Task: estimate the DFT (PBEsol) result for infinite-layer SrCuO$_{2}$ (+0.8% (001) biaxial strain) (remark: without LO-TO splitting).
Answer: highest phonon wavenumber at q = 0 (without LO–TO splitting) 490 cm-1
As measured, unstrained SrCuO2 (Cmcm) has a highest zone-centre phonon of 580 cm⁻¹ (single crystal, polarized far-infrared reflectivity fit).

Task: estimate the r2SCAN-L result for Ga$_{2}$BAs$_{2}$Sb [#44].
Answer: E$_{form}$ -0.14 eV per atom

Task: estimate the r2SCAN meta-GGA result for wolframite-type MgMoO$_{4}$ (at 2 GPa).
Answer: atomic volume 10.7 Å³/atom
As measured, MgMoO4 (C2/m) at ambient pressure has a volume of 13.23 Å³/atom (293 K, diffraction).

Q: What does DFT (PBEsol) give for zinc-blende CdSe [F-43m] (-3% biaxial strain in the (110) plane, other dimensions held)?
A: The strain energy per atom is 19.61 meV per atom and the average in-plane stress (tensile positive) is -3.950 GPa.

Q: What does rVV10 give for At$_{2}$Cl [#5] (keeping the At$_{2}$Br lattice)?
A: The average nearest-neighbor distance is 2.811 angstrom and the Cl-site bond length averaged over the 2 nearest neighbours is 2.770 angstrom.

Q: What does PET-OMat-S (machine-learned potential) give for the lanthanum gallium telluride La$_{2}$GaTe [#123]?
A: The E$_{form}$ is -1.02 eV per atom.

Task: estimate the HSE06+D3(BJ) result for Pt$_{2}$BrCl$_{5}$I$_{2}$ [#8] (remark: doubtful).
Answer: E$_{form}$ -0.56 eV per atom

Task: estimate the r2SCAN meta-GGA result for Cs2RuBrCl5 [I4mm].
Answer: ρ 3.697 g/cm³, average nearest-neighbor distance 2.657 angstrom, lattice parameter a 7.377 angstrom, unit-cell edge length c 10.30 angstrom, avg. NN distance (Br) 2.499 angstrom and avg. NN distance (Cl) 2.344 angstrom